Calculated properties

HSE06 gives a lead-for-lithium substitution in LiThNSe (#166) (1 of 8 replaced) a calculated largest E$_g$ near the Fermi energy of 1.782 eV and a calculated occupied-unoccupied gap of 0.000 eV.
HSE06 predicts that P_Se (next to 2 Ge, 3 Li and 1 Zr) in Li₂GeZrSe₄ (P2/m, monoclinic) (6.25% P) has a calculated largest E$_g$ near the Fermi energy of 0.232 eV and a calculated occupied-unoccupied gap of 0.000 eV.
DD-r2SCANH gives Bi substituting for Se in KAcSeTe (R3m) (1 in 7) (remark: doubtful) a calculated largest E$_g$ near the Fermi energy of 1.369 eV.
vdW-DF3-opt1 gives a tellurium-for-iodine substitution (site 2 of 2) in InSnI$_3$ (#63) (1 of 18 replaced) a calculated largest E$_g$ near the Fermi energy of 1.308 eV and a calculated occupied-unoccupied gap of 0.000 eV.
HSE06 gives a nitrogen-for-oxygen substitution (4-fold site) in LiScSi$_2$O$_6$ pyroxene (#15) (1 of 24 replaced) a calculated largest E$_g$ near the Fermi energy of 3.345 eV, a calculated occupied-unoccupied gap of 2.990 eV, a total magnetization of the cell of 1 μB and a maximum spin magnetic moment on a single atom of 0.602 μB.
HISS gives a bromine-for-sulfur substitution (site 2 of 6) in KP$_2$BiS$_6$ (#4) (1 of 24 replaced) a calculated largest E$_g$ near the Fermi energy of 1.783 eV, a calculated occupied-unoccupied gap of 1.783 eV, a total magnetization of the cell of 1 μB and a maximum spin magnetic moment on a single atom of 0.228 μB. When KP2BiS6 (P21) is measured, the optical gap is 2.3 eV (give or take 0.1, at room temperature, by diffuse reflectance, on a powder).
HSE03 gives a bismuth-for-selenium substitution in PdSiS$_2$Se (#12) (1 of 6 replaced) (remark: doubtful) a calculated largest E$_g$ near the Fermi energy of 0.731 eV.
r2SCAN+D3(BJ) gives Ti substituting for Zn in ZnTe (F-43m) (1 in 16) a calculated largest E$_g$ near the Fermi energy of 1.085 eV and a calculated occupied-unoccupied gap of 1.085 eV. Experiment gives undoped ZnTe (F-43m) a band gap of 2.26 eV (298 K).
r2SCAN0 gives a neutral missing tellurium atom in Ge$_2$TeS$_2$ (#9) (30-atom simulation cell) a calculated largest E$_g$ near the Fermi energy of 2.824 eV and a calculated occupied-unoccupied gap of 2.824 eV.
HSE06 gives SrYCuSe$_3$ (#63) a calculated largest E$_g$ near the Fermi energy of 1.946 eV and a calculated occupied-unoccupied gap of 1.946 eV.
DD-r2SCANH predicts that HfSn$_3$O$_8$ (#71) has a calculated largest E$_g$ near the Fermi energy of 4.620 eV and a calculated occupied-unoccupied gap of 4.620 eV.
DD-r2SCANH gives AgCdAlTe$_3$ (#8) a calculated largest E$_g$ near the Fermi energy of 1.594 eV and a calculated occupied-unoccupied gap of 1.594 eV.
HISS gives a neutral missing sulfur atom (site 3 of 5) in In$_2$S$_5$ (#9) (28-atom simulation cell) a calculated largest E$_g$ near the Fermi energy of 2.290 eV and a calculated occupied-unoccupied gap of 2.290 eV.
M06-SX gives a lead-for-indium substitution (next to 3 As and 1 Sb) in In$_2$Al$_6$AsSb$_7$ (#156) (1 of 6 replaced) a calculated largest E$_g$ near the Fermi energy of 0.514 eV and a calculated occupied-unoccupied gap of 0.000 eV.
HSE06 predicts that a neutral antimony antisite on the arsenic site in Ga$_5$PAs$_2$Sb$_2$ (#119) (30-atom simulation cell) has a calculated largest E$_g$ near the Fermi energy of 0.886 eV and a calculated occupied-unoccupied gap of 0.886 eV.
HSE06 gives BaSrSi (#62) a calculated largest E$_g$ near the Fermi energy of 0.354 eV and a calculated occupied-unoccupied gap of 0.354 eV.
B3PW91 predicts that TlCu$_2$InCl$_6$ (#148) has a calculated largest E$_g$ near the Fermi energy of 3.071 eV and a calculated occupied-unoccupied gap of 3.071 eV.
DD-RSH-CAM predicts that a phosphorus-for-selenium substitution (next to 3 Cd and 1 Zn) in Cd$_3$Zn$_5$S$_5$Se$_3$ (#6) (1 of 6 replaced) (remark: doubtful) has a calculated largest E$_g$ near the Fermi energy of 1.611 eV, a total magnetization of the cell of 0.000 μB and a maximum spin magnetic moment on a single atom of 0.000 μB.
DD-PBE0 gives Cd$_4$ZnTe$_5$ (#8) a calculated largest E$_g$ near the Fermi energy of 1.536 eV and a calculated occupied-unoccupied gap of 1.536 eV. Experimentally, Cd4ZnTe5 (alloy, F-43m) has a band gap of 1.57 eV (300 K, optical transmission cut-on).
DD-RSH-CAM predicts that a neutral missing yttrium atom in YAlN$_2$ (#115) (32-atom simulation cell) has a calculated largest E$_g$ near the Fermi energy of 1.186 eV, a calculated occupied-unoccupied gap of 1.186 eV, a total magnetization of the cell of 3 μB and a maximum spin magnetic moment on a single atom of 0.603 μB.
HSE06 predicts that Sc$_2$In$_3$AlN$_6$ (#157) has a calculated largest E$_g$ near the Fermi energy of 2.504 eV and a calculated occupied-unoccupied gap of 2.504 eV.
HSE06 gives W$_2$Mo$_2$S$_5$Te$_3$ (#156) a calculated largest E$_g$ near the Fermi energy of 0.463 eV and a calculated occupied-unoccupied gap of 0.463 eV.
evGW@r2SCAN gives a neutral aluminum antisite on the indium site in Sc$_5$In$_2$AlN$_8$ (#21) (48-atom simulation cell) a calculated largest E$_g$ near the Fermi energy of 2.211 eV and a calculated occupied-unoccupied gap of 2.211 eV.
HSEsol gives a manganese-for-copper substitution in CuGaTi$_2$O$_6$ (#146) (1 of 4 replaced) a calculated largest E$_g$ near the Fermi energy of 1.708 eV, a calculated occupied-unoccupied gap of 0.000 eV, a total magnetization of the cell of 4 μB and a maximum spin magnetic moment on a single atom of 4.521 μB.